TaWCN (P3m1); PET-OMAD-S (machine-learned potential); incompressibility: 341 GPa
VNbC2 (P4/mmm); PET-MAD-S 1.6 (machine-learned potential); incompressibility: 253 GPa
trigonal Mo1 Se2 Ti1 (P-3m1); PET-OMat-S (machine-learned potential); incompressibility: 131 GPa
face-centered cubic gold; r2SCAN; incompressibility: 155 GPa [lab value: bulk modulus = 180 GPa (fcc)]
rhombohedral S5 Se2 Zn7 (R3m); PET-OMat-S+D3(BJ) (machine-learned potential); incompressibility: 72 GPa
MgZnGe2O6 (R3); MACE-MPA-0 (machine-learned potential); incompressibility: 159 GPa
trigonal Ag2 Ba1 S2 (P-3m1); LDA; incompressibility: 76 GPa
rhombohedral Al2 As1 Sb1 (R3m); PET-OMat-S (machine-learned potential); incompressibility: 57 GPa
monoclinic S3 Se5 Sn4 (Cm); PET-MAD-S 1.6 (machine-learned potential); incompressibility: 42 GPa
SnGe3Si12 (R3m); PET-MAD-S 1.6 (machine-learned potential); incompressibility: 80 GPa
SnPb4Ge5 (I-4m2); SevenNet-0 (machine-learned potential); incompressibility: 42 GPa
rock-salt germanium(II) selenide; r2SCAN; incompressibility: 60 GPa [lab value: GeSe (Pnma): bulk modulus = 37.9 GPa]
monoclinic Fe1 Ru1 Se4 (P2/m); r2SCAN; incompressibility: 131 GPa
monoclinic Ge1 S1 Se1 (C2), C2 order; PET-MAD-S 1.6 (machine-learned potential); incompressibility: 23 GPa
cubic Cu2 Na1 (Fd-3m); MACE-MPA-0 (machine-learned potential); incompressibility: 56 GPa
Ta3Nb3Sn2 (R32); MACE-MPA-0 (machine-learned potential); incompressibility: 155 GPa
tetragonal Pb1 Si5 Sn2 (P-42m); r2SCAN; incompressibility: 66 GPa
Bh-ordered CoPt; EAM (force field); incompressibility: 242 GPa
GaAlNP (P3m1); LDA; incompressibility: 115 GPa
hexagonal WC (tungsten monocarbide) (P6_3mc); rev-vdW-DF2; incompressibility: 273 GPa [lab value: WC (WC-type (Bh), P-6m2): bulk modulus = 384 GPa (given as compressive modulus)]
rhombohedral Ga1 In1 S3 (R3c); PBEsol; incompressibility: 83 GPa
monoclinic Br2 Cl2 Mg1 Pb1 (Cm); PET-OMat-S+D3(BJ) (machine-learned potential); incompressibility: 18 GPa
fcc metallic silver; PBEsol; incompressibility: 119 GPa [lab value: bulk modulus = 103.6 GPa (single crystal, from (C11+2C12)/3, ultrasonic)]
trigonal Ni2 S1 Se1 (P3m1); SevenNet-0 (machine-learned potential); incompressibility: 79 GPa